Simulation summary

MACE-MPA-0 (machine-learned potential) predicts that scandium orthoaluminate (Pm-3m) has a V/N of 9.6 Å³/atom. Measurements on ScAlO3 (Pnma) find a volume of 9.30 Å³/atom (293 K, diffraction).
r2SCAN meta-GGA predicts that yttrium orthoniobate (010) (P2/c) (5.4 Å thin film) has an electron affinity of 2.89 eV.
PET-OMat-S (machine-learned potential) predicts that a neutral vacancy on the Ti sublattice in TiRh4Zn2Al (P4/mmm) (relative to the pure elements, supercell of 32 atoms) has an energy of formation of 3.94 eV.
r2SCAN meta-GGA predicts that Mn2Al3Ga3 (C222) has a density of electronic states g(E) within roughly 0.4 eV on either side of the Fermi level of 0.409 states/eV per atom, a spin polarization around the Fermi energy of -2.83 %, a shear modulus (VRH average) of 46.83 GPa, a Young's modulus (Voigt–Reuss–Hill average) of 115.3 GPa, a max. atomic spin moment ms of 3.290 Bohr magnetons and a speed of sound (shear waves, polycrystal) of 2.885 km/s.
r2SCAN+D3(BJ) predicts that Ca2AgN (001) (Cmcm) (9.8 Å thin film) has a surface energy σ of 0.84 J/m^2.
r2SCAN meta-GGA gives Fe2Ir (001) (C2/m) (11.7 Å thin film) a work function φ of 4.76 eV.
r2SCAN meta-GGA predicts that the neutral B interstitial in PdCuSn4 (Fmmm) (relative to the pure elements, supercell of 24 atoms) (remark: doubtful) has an energy of formation of 2.41 eV.
r2SCAN+SOC predicts that Sc2Cu2Sn (100) (Cmmm) (8.3 Å thin film) (remark: doubtful) has a density of electronic states g(E) within roughly 0.2 eV on either side of the Fermi level of 0.885 states/eV per atom.